Calculated properties

| Crystal | Space group | Functional | Volume [Å³/atom] | lab value |
|---|---|---|---|---|
| RbZn₂AsTe | Pnma | HSE06 | 27 | - |
| Yb₃Tl₂H₂ | I4/mmm | r²SCAN | 20 | - |
| Cs₂ThCl₆ | Fm3̄m | GGA-PBEsol | 34 | Cs2ThCl6 (P-3m1): volume = 33.68 Å³/atom (diffraction) |
| GeP₂ | Cmc2₁ | r²SCAN | 24 | - |
| ScMo₂N | P4/nmm | r²SCAN | 14 | - |
| Cs3CuTiS4 | C2 | r²SCAN | 35 | - |
| Rb₅K₇Se₆ | Amm2 | r2SCAN+rVV10 | 36 | - |
| LiSi₆S | C2/m | r2SCAN+rVV10 | 20 | - |
| ordered ZrTe₀.₅S₀.₅ | P6̄m2 | r²SCAN | 21 | - |
| CuPS₃ | P4₂/mnm | r²SCAN | 21 | - |
| CaIn₂Sn₂ | Cmmm | r²SCAN | 26 | - |
| cubic perovskite TlMnCl3 | Pm-3m | r2SCAN+rVV10 | 24 | - |